{"compound": "Fe6TeSe5", "space_group": "R3, rhombohedral", "method": "DFT (PBE)", "max. atomic spin moment m_s [μB]": 2.795}
{"compound": "LiScS2", "space_group": "P3m1, trigonal", "system": "+1.5% (0001) biaxial strain", "method": "PBE+D3(BJ)", "lattice parameter a [Å]": 3.986, "c-axis length [Å]": 17.97, "density [g/cm3]": 2.337, "average nearest-neighbour interatomic distance [Å]": 2.401, "shortest S–neighbor distance in the first coordination shell [Å]": 2.307, "longest S–X distance (X = first-shell neighbor) [Å]": 2.802}
{"compound": "Ga2AlPAs2", "space_group": "Cm, monoclinic", "system": "-1% (001) biaxial strain", "method": "GFN1-xTB (tight binding)", "V/N [Å^3/atom]": 22.5}
{"compound": "InAlPAs", "space_group": "P-4m2, tetragonal", "method": "GFN1-xTB (tight binding)", "V/N [Å^3/atom]": 23.9}
{"compound": "Ga3Al2P2Sb3", "space_group": "Cm, monoclinic", "method": "PET-OMat-S (machine-learned potential)", "lowest zone-center optical phonon frequency (negative if imaginary) [cm-1]": 51.72}
{"compound": "HfO2", "space_group": "P42/nmc", "system": "-1% biaxial strain in the (001) plane", "method": "PET-OMAD-S (machine-learned potential)", "remark": "without LO-TO splitting", "highest phonon wavenumber at q = 0 (without LO–TO splitting) [cm-1]": 676, "measured": "unstrained HfO2 (P21/c): highest zone-centre phonon 773 cm⁻¹ (Raman scattering)"}
{"compound": "ordered SnS1.25Se0.75", "space_group": "Cm, monoclinic", "system": "uniaxial strain ∥ [010]: -1.2%", "method": "HSE06@PBE", "theoretical band gap [eV]": 1.15, "measured": "unstrained SnS1.25Se0.75 (alloy, P-3m1): optical gap 1.71 eV (300 K, piezoreflectance)"}
{"compound": "Ge3Si13", "space_group": "Cm", "system": "+1.6% biaxial strain in the (001) plane, other dimensions held", "method": "GLLB-SC", "CBM effective mass [m0]": 0.28}
{"compound": "ordered Sc0.5Al0.5N", "space_group": "P-6m2, hexagonal", "method": "r2SCAN meta-GGA", "lowest zone-center optical phonon frequency (negative if imaginary) [cm-1]": -136.2}
{"compound": "AlBN2", "space_group": "R3m, rhombohedral", "system": "-1% (0001) biaxial strain", "method": "SevenNet-l3i5 (machine-learned potential)", "elastic strain energy [meV/atom]": 2.930, "⟨σ_∥⟩ (tension positive) [GPa]": -5.679}
{"compound": "Ge2Sn2S3Se", "space_group": "Pm, monoclinic", "system": "under an applied pressure of 4 GPa", "method": "DFT (PBEsol)", "lattice parameter a [Å]": 6.684, "cell parameter along the b axis [Å]": 3.866, "c-axis length [Å]": 6.809, "density [g/cm3]": 5.577, "average nearest-neighbour interatomic distance [Å]": 2.653, "shortest S–neighbor distance in the first coordination shell [Å]": 2.541}
{"compound": "ordered GaTe0.5Se0.5", "space_group": "R3m, rhombohedral", "method": "PBE+D3(BJ)", "lowest zone-center optical phonon frequency (negative if imaginary) [cm-1]": 48.60}
{"compound": "Cs2CuNbSe4", "space_group": "Fddd, orthorhombic", "system": "uniaxial strain ∥ [001]: +1.5%", "method": "PET-OMat-S (machine-learned potential)", "V/N [Å^3/atom]": 35.8, "measured": "unstrained Cs2CuNbSe4 (Fddd): volume 33.39 Å³/atom (293 K, diffraction)"}
{"compound": "SrWO3", "space_group": "Pm-3m", "method": "r2SCAN meta-GGA", "lowest zone-center optical phonon frequency (negative if imaginary) [cm-1]": 103.3}
{"compound": "Ta6PtPd", "space_group": "P4/mmm", "method": "SevenNet-0 (machine-learned potential)", "V/N [Å^3/atom]": 17.5}
{"compound": "Ti2ZnSn", "space_group": "Pmmm, orthorhombic", "method": "DFT (PBE)", "polycrystalline transverse sound velocity [km s⁻¹]": 2.943, "Debye temperature (elastic) [K]": 375.2}
{"compound": "SnGeSeTe", "space_group": "Amm2", "system": "-0.75% biaxial strain in the (001) plane", "method": "DFT (PBE)", "remark": "doubtful: the gap is so narrow that the bands may be crossed or inverted", "theoretical direct band gap [eV]": 0.138}
{"compound": "AuPS4", "space_group": "I-4, tetragonal", "method": "DFT (PBE)", "remark": "without LO-TO splitting", "highest phonon wavenumber at q = 0 (without LO–TO splitting) [cm-1]": 506}
{"compound": "Ga2CS", "space_group": "P3m1, trigonal", "system": "+1% (0001) biaxial strain", "method": "DFT-LDA", "elastic strain energy [meV/atom]": 2.723, "⟨σ_∥⟩ (tension positive) [GPa]": 2.760}
{"compound": "Ca2FeMoO6 double perovskite", "system": "-3% (010) biaxial strain", "method": "DFT (PBEsol)", "remark": "doubtful", "elastic strain energy [meV/atom]": 20.48, "⟨σ_∥⟩ (tension positive) [GPa]": -10.42}
{"compound": "fluorite-type Al2Cu", "space_group": "Fm-3m, cubic", "system": "-3% biaxial (001) strain at constant perpendicular cell length", "method": "r2SCAN meta-GGA", "average nearest-neighbour interatomic distance [Å]": 2.432, "shortest Al–neighbor distance in the first coordination shell [Å]": 2.432, "longest Al–X distance (X = first-shell neighbor) [Å]": 2.432}
{"compound": "MgHg3S3Se", "space_group": "Pm, monoclinic", "system": "-1% (001) biaxial strain", "method": "DFT (PBE)", "elastic strain energy [meV/atom]": 1.223, "⟨σ_∥⟩ (tension positive) [GPa]": -0.705}
{"compound": "rock-salt AgBr", "space_group": "Fm-3m, cubic", "system": "-0.5% (111) biaxial strain", "method": "GFN1-xTB (tight binding)", "V/N [Å^3/atom]": 25.1, "measured": "unstrained AgBr (Fm-3m): volume 24.07 Å³/atom (diffraction)"}
{"compound": "MgCdZn2O4", "space_group": "Amm2, orthorhombic", "system": "+2.4% (001) biaxial strain", "method": "GW (G0W0@PBEsol)", "theoretical direct band gap [eV]": 1.614}
{"compound": "Ti8CN3", "space_group": "C222", "system": "+3.6% biaxial strain in the (001) plane, other dimensions held", "method": "MS2", "N(E) within ~0.4 eV of E_F [states/eV per atom]": 0.532}
{"compound": "W2Mo2S5Se3", "space_group": "P3m1", "method": "PBE+D3(BJ)", "enthalpy of formation [eV/atom]": -0.84}
{"compound": "AgNiSbCl", "space_group": "R3m, rhombohedral", "method": "DFT-LDA", "enthalpy of formation [eV/atom]": -0.12}
{"compound": "NbAg", "space_group": "P4/mmm", "method": "DFT (PBEsol)", "V/N [Å^3/atom]": 16.8}
{"compound": "WNi2Cu", "space_group": "Fm-3m", "method": "EAM (force field)", "lowest zone-center optical phonon frequency (negative if imaginary) [cm-1]": 177.8}
{"compound": "Ba2ZrTiO6", "space_group": "P4/mmm, tetragonal", "method": "DFT-LDA", "lattice parameter a [Å]": 5.720, "c-axis length [Å]": 4.080, "density [g/cm3]": 6.340, "average nearest-neighbour interatomic distance [Å]": 2.162, "shortest Ti–neighbor distance in the first coordination shell [Å]": 1.956, "longest Ti–X distance (X = first-shell neighbor) [Å]": 2.040}
{"compound": "MgO", "space_group": "Fm-3m, cubic", "system": "+2.4% biaxial (001) strain at constant perpendicular cell length", "method": "DFT (PBE)", "average nearest-neighbour interatomic distance [Å]": 2.123, "shortest O–neighbor distance in the first coordination shell [Å]": 2.123, "longest O–X distance (X = first-shell neighbor) [Å]": 2.174}
{"compound": "PbTiO3", "space_group": "Amm2", "system": "-1% biaxial strain in the (001) plane", "method": "PBE0", "theoretical direct band gap [eV]": 4.475}